Crystal	Symmetry	Case	Theory	Remark	Net magnetic moment [μB/atom]	experimental value
Y2FeC2 (yttrium iron carbide)	C2/m, monoclinic	↑↓↑↓ spin stacking of (100) planes	PBEsol	-	0.0	-
intermetallic Fe4PtPdNi2	Cmmm, orthorhombic	at a pressure of 2.5 GPa	HSE03	-	1.8	-
intermetallic Co3Ag2Cu2	Cm, monoclinic	at a pressure of 5 GPa	PBEsol	-	0.7	-
FeOI	P2/c	-	B1WC	-	0.0	-
L10 CoPt	P4/mmm, tetragonal	-	PBEsol+SOC	-	1.1	net moment = 1.2 μB/atom
MgTaCo4Ga2	P4/mmm	-	revTPSS	-	0.2	-
Co7Al	Fm-3m	+1.6% biaxial strain in the (001) plane	PBEsol+SOC	-	1.3	-
intermetallic TiFe2Ga	P4/mmm, tetragonal	-	BEEF-vdW	-	0.2	-
L10 NiFe	P4/mmm	-	HSE06	-	1.8	Fe0.5Ni0.5 (alloy, Fm-3m): saturation moment per atom = 1.65 μB (magnetisation)
Cr7Se8	C2/m	-	v2-sregTM	-	1.5	-
intermetallic Ru3Ir2Co7	P3m1, trigonal	-	PBEsol	doubtful: two programs disagree under PBEsol	0.9	-
Cs2CrClBr5	I4mm, tetragonal	-2.4% equibiaxial strain in (001)	HSE06	-	0.2	-